Simulation summary

crystal	space group	case	theory	remark	result	expt.
tetragonal Bi₂OS₂(001)/cubic BN(100) interface	-	-	r2SCAN+rVV10 with HSE06 band edges	-	valence-band offset (Bi₂OS₂ minus BN) 0.17 eV; conduction-band offset (Bi₂OS₂ minus BN) -4.96 eV	-
Nb₃W/SiO₂	-	-	r2SCAN	a learned potential made the glass	ideal work of separation with unrelaxed surfaces 2.238 J m⁻²	-
PdPt₄Au₂	No. 65	-	r2SCAN	-	magnitude of the Au quadrupole coupling constant 34.4 MHz; highest pure quadrupole resonance frequency of gold 17.7 MHz	-
SbB₃O₆	No. 5	-	r2SCAN	-	S_vib(50 K) 10 J/(mol K)	-
TiO glass (atomic ratio Ti:O = 33.3:66.7)	-	point defect Ptᵢ, averaged over sites	HSE06	this method failed its lab check; a learned potential made the glass; the carrier often lies away from the defect	acceptor level (−/0) above E_v 3.57 eV; acceptor level (−/0) below E_c 0.67 eV	-
FeNi2Ir	I-4m2	-	r2SCAN + spin-orbit coupling	-	MAE density -0.17 MJ/m³; anisotropy energy E_ani -0.020 meV per magnetic atom	-
MgHf₂Co₂Ir₂Al	No. 115	-	r2SCAN	-	asymmetry parameter η of the Co EFG tensor 0.27	-
BaSr₆Ir	No. 15	Mössbauer hyperfine parameters of 193Ir	r2SCAN	-	nuclear quadrupole splitting of Ir -0.49 mm/s; EFG V_zz (Ir) -2.91 ×10²¹ V/m²; asymmetry parameter η of the Ir EFG tensor 0.72	-
monoclinic FeNbO4	P2/c	-	r2SCAN + spin-orbit coupling	-	m_orb(Fe) for M ∥ [−0.28 0 1] 0.015 Bohr magnetons; Fe orbital moment for magnetization along the b axis 0.015 Bohr magnetons	-
La6CoIr2Au	R3	-	r2SCAN	-	magnitude of the Au quadrupole coupling constant 132 MHz; highest pure quadrupole resonance frequency of gold 65.8 MHz	-
cubic HfO₂(111)/SiC(111)B [F4̄3m] junction	-	-	r2SCAN+rVV10	-	work of separation 1.26 J m⁻²; shortest interatomic distance across the interface 1.69 angstrom; potential step due to the interface dipole -1.96 eV	-
Y3Mg3PtCuAu	P-6	-	r2SCAN	-	EFG V_zz (Au) 19.4 ×10²¹ V/m²; asymmetry parameter η of the Au EFG tensor 0.00; magnitude of the Au quadrupole coupling constant 257 MHz; highest pure quadrupole resonance frequency of gold 128 MHz	-
WFeRuIr	No. 47	Mössbauer hyperfine parameters of 193Ir	r2SCAN	-	nuclear quadrupole splitting of Ir 1.74 mm/s; EFG V_zz (Ir) 10.0 ×10²¹ V/m²; asymmetry parameter η of the Ir EFG tensor 0.90	-
Ti₄CoCu	No. 123	-	r2SCAN + spin-orbit coupling	-	MAE density -0.024 MJ/m³; anisotropy energy E_ani -0.014 meV per magnetic atom	-
Rb₂MnH₅	No. 123	-	r2SCAN + spin-orbit coupling	-	MAE density 0.50 MJ/m³; anisotropy energy E_ani 0.45 meV per magnetic atom	-
SrCuF₆	No. 166	-	HSE06	-	largest magnitude of the magnetisation integrated over one Cu-centred atomic sphere 0.65 Bohr magnetons	-
PbCu₂O₂	No. 15	with r2SCAN cell and atomic positions	G0W0 and the Wannier-Mott model, for the lowest exciton, which may be dark or indirect	estimated for the indirect exciton, with the direct one at 1.55 eV, and with the binding by the Wannier–Mott model	computed optical energy gap 1.46 eV	band gap = 1.7 eV (powder, optical measurement)
Ba₃Sr₄O₇	No. 71	point defect La_Ba, under growth conditions most conducive to the defect, on the 2a site at (0, 0, 0)	r2SCAN with HSE06 band edges	further charges may be stable	formation energy (charge +1, Fermi level at VBM) -3.68 eV; formation energy (charge 0, Fermi level at VBM) 0.17 eV	-
CrFe₂Pt	No. 139	-	r2SCAN + spin-orbit coupling	-	MAE density 5.19 MJ/m³; anisotropy energy E_ani 0.57 meV per magnetic atom; magnetocrystalline anisotropy field μ₀H_A 24 T; magnetic hardness parameter κ 4.69; theoretical maximum energy product 59 kJ/m³	-
LaIrCuGa5	Imm2	-	r2SCAN	-	EFG V_zz (Ir) -3.93 ×10²¹ V/m²; asymmetry parameter η of the Ir EFG tensor 0.05	-
MnGeI₄	No. 12	-	r2SCAN + spin-orbit coupling	-	MAE density 0.016 MJ/m³; anisotropy energy E_ani 0.021 meV per magnetic atom	-
valentinite (antimony sesquioxide)	-	point defect Fe_Sb, at the allowed chemical potentials that minimize its formation energy	r2SCAN with HSE06 band edges	further charges may be stable	midgap formation energy 1.37 eV	-
IrSbSe₄	No. 12	Mössbauer hyperfine parameters of 193Ir	r2SCAN+rVV10	-	nuclear quadrupole splitting of Ir 1.05 mm/s; EFG V_zz (Ir) 6.51 ×10²¹ V/m²; asymmetry parameter η of the Ir EFG tensor 0.55	-
NbVPt₆	No. 123	-	r2SCAN	-	EFG V_zz (Nb) 0.20 ×10²¹ V/m²; magnitude of the Nb quadrupole coupling constant 1.52 MHz; highest pure quadrupole resonance frequency of niobium 0.253 MHz	-
Ba₂Pt₆ZnSi	No. 166	-	r2SCAN	-	EFG V_zz (Pt) 25.2 ×10²¹ V/m²; asymmetry parameter η of the Pt EFG tensor 0.97	-
orthorhombic Y2TiO5	Pnma	Ti on Y's site, site 4c at 0.14 0.25 0.56	r2SCAN with HSE06 band edges	-	number of unpaired electrons in the -1 charge state 2	-
Y₂OS₂	No. 14	point defect O_S, site 4e, (x, y, z) = (0.18, 0.63, 0.58), μ limit with the lowest defect E_form	r2SCAN with HSE06 band edges	-	midgap formation energy 1.37 eV	-
SrLaMgTaO6	Pc	W on Ta's site, in the growth that favours it most	r2SCAN with HSE06 band edges	-	midgap formation energy -0.64 eV	-
Ca3PtSn3Bi2	P-62m	-	r2SCAN+rVV10	-	EFG V_zz (Pt) -2.93 ×10²¹ V/m²; asymmetry parameter η of the Pt EFG tensor 0.00	-
ordered Ca₂Mg₀.₅Zn₀.₅	No. 216	-	r2SCAN	-	EFG V_zz (Mg) -0.40 ×10²¹ V/m²; asymmetry parameter η of the Mg EFG tensor 0.00; magnitude of the Mg quadrupole coupling constant 1.92 MHz; highest pure quadrupole resonance frequency of magnesium 0.575 MHz	-
FeSi₄P₄	No. 1	-	GW (G0W0 from r2SCAN)	-	computed smallest valence-to-conduction band separation at the same k-point 1.65 eV	smallest direct gap = 1.29 eV (powder, diffuse reflectance)
TlFeIrO6	P312	193Ir Mössbauer spectrum	r2SCAN	-	nuclear quadrupole splitting of Ir -0.69 mm/s; EFG V_zz (Ir) -4.22 ×10²¹ V/m²; asymmetry parameter η of the Ir EFG tensor 0.62	-